First-principles data

Q: What does PBEsol give for wurtzite magnesium telluride (-2% uniaxial strain along [11-20])?
A: The volume is 33 Å^3/atom.
Experiment gives unstrained MgTe (P63mc) a volume of 33.00 Å³/atom (diffraction).

Task: estimate the HISS result for CoCuSn8 (No. 21).
Answer: volume 22 Å^3/atom

Q: What does r2SCAN give for Mg3Pd6Ag2Au (No. 12) (+1.6% biaxial strain in the (001) plane, other dimensions held)?
A: The average nearest-neighbor distance is 2.779 Å, the shortest Ag nearest-neighbour distance is 2.773 Å and the longest Ag bond length in the first coordination shell is 2.973 Å.

Q: What does PBEsol give for ZnH4O2BrCl (No. 8) (remark: without LO-TO splitting)?
A: The ω_max(Γ) is 3460 cm⁻¹.

Q: What does PBEsol give for VCo3Zn2 (No. 123)?
A: The lattice constant a is 2.862 Å, the cell parameter along the c axis is 8.286 Å, the density is 8.770 g cm⁻³ and the average nearest-neighbor distance is 2.424 Å.

Q: What does optB88-vdW give for CuZrSe2 (P-3m1) (on the lattice of LiZrSe2)?
A: The DOS within ~0.2 eV of EF is 0.463 states/eV per atom and the average electron speed at the Fermi level is 4.525 10⁵ m/s.

Task: estimate the PBEsol result for CdZnHg2SeTe3 (Cm).
Answer: shear sound speed (polycrystalline) 1.498 km/s and elastic Debye temperature θD 159.2 K

Task: estimate the r2SCAN result for HfPt2Ni (No. 123).
Answer: lattice constant a 3.937 Å, cell parameter along the c axis 3.879 Å, density 17.33 g cm⁻³, average nearest-neighbor distance 2.763 Å and average nearest-neighbor distance around Hf (CN = 12) 2.770 Å

Q: What does r2SCAN give for In4GaP4As (I-4m2) (at 1 GPa)?
A: The lattice constant a is 4.115 Å, the cell parameter along the c axis is 29.25 Å, the density is 4.882 g cm⁻³ and the average nearest-neighbor distance is 2.506 Å.

Task: estimate the LDA result for InSbCl6 (No. 149).
Answer: volume 26 Å^3/atom

Task: estimate the r2SCAN result for LaGaSe2 (No. 31).
Answer: volume 25 Å^3/atom

Task: estimate the PBEsol+SOC result for Ba2CoIr3As4 (No. 21).
Answer: magnetic moment per atom 0.1 μB per atom

Q: What does HSE06 give for AuAgSb4 (P2/m)?
A: The theoretical band gap is 0.0 eV.

Task: estimate the HSE06 result for tetragonal barium peroxide (No. 139).
Answer: lattice constant a 3.804 Å, density 5.667 g cm⁻³, average nearest-neighbor distance 1.877 Å, shortest O nearest-neighbour distance 1.468 Å and longest O bond length in the first coordination shell 1.468 Å
Measurements on it find a = 3.807, c = 6.83 Å and a density of 5.43 g/cm³ (tetragonal).

Q: What does r2SCAN give for MgAl (No. 123) (remark: without LO-TO splitting)?
A: The ω_max(Γ) is 289 cm⁻¹.

Q: What does r2SCAN give for Mg2PbGeSb4 (No. 82) (remark: doubtful)?
A: The electron effective mass is 0.04 mₑ.

Task: estimate the r2SCAN result for Y2IrNi3 (No. 166) (on the lattice of Sc2IrNi3).
Answer: DOS within ~0.2 eV of EF 0.806 states/eV per atom, direction-averaged resistivity scaling figure of merit (ρ0λ) 9.476 10⁻¹⁶ Ω m², ab-plane ρ × λ 9.304 10⁻¹⁶ Ω m² and c-axis resistivity–mean free path product 9.838 10⁻¹⁶ Ω m²

Q: What does PET-OMat-S (machine-learned potential) give for In2BAl2Sb5 (No. 44)?
A: The minimum optical phonon frequency ω_min at the Γ point (imaginary modes negative) is 41.69 cm⁻¹.

Q: What does PET-OMat-S (machine-learned potential) give for Ta4W (R-3m)?
A: The minimum optical phonon frequency ω_min at the Γ point (imaginary modes negative) is 114.8 cm⁻¹.

Task: estimate the PBEsol result for In6AlAs6P (R3m).
Answer: volume 27 Å^3/atom

Q: What does rVV10 give for Ba2IrNi (No. 160)?
A: The volume is 34 Å^3/atom.

Q: What does PBEsol give for TaW2 (No. 63) (on the lattice of TaNb2) (remark: without LO-TO splitting)?
A: The ω_max(Γ) is 181 cm⁻¹.

Q: What does vdW-DF-C09 give for HfCu4Au (No. 216) (on the lattice of HfNi4Au)?
A: The DOS within ~0.2 eV of EF is 0.520 states/eV per atom.

Q: What does SevenNet-l3i5 (machine-learned potential) give for Sr3La3P3TeSe2 (No. 8)?
A: The shear sound speed (polycrystalline) is 2.450 km/s and the elastic Debye temperature θD is 259.2 K.

Task: estimate the LDA result for LiScSn2O6 (No. 146) (remark: doubtful: it includes the strain energy of another functional's geometry).
Answer: E_f -2.5 eV per atom

Q: What does PBEsol give for FrYS2 (P63/mmc)?
A: The bulk modulus K is 46 GPa.

Q: What does HSE06 give for Ag3Cd (No. 221)?
A: The E_f is -0.1 eV per atom.

Q: What does PET-OMat-S (machine-learned potential) give for NaAgMgSiTe4 (No. 82)?
A: The minimum optical phonon frequency ω_min at the Γ point (imaginary modes negative) is 23.21 cm⁻¹.

Q: What does HSE06 give for Ca3ZnAg2 (No. 123)?
A: The theoretical band gap is 0.0 eV.

Q: What does mBEEF give for TiTa4 (No. 166) (-3.6% biaxial strain in the (0001) plane)?
A: The DOS within ~0.2 eV of EF is 1.522 states/eV per atom, the strain energy per atom is 37.36 meV/atom and the average in-plane stress (tensile positive) is -9.247 GPa.

Task: estimate the LDA result for SnSi2 (No. 44).
Answer: volume 24 Å^3/atom

Task: estimate the rev-vdW-DF2 result for TlHSe (No. 6).
Answer: electron effective mass 0.36 mₑ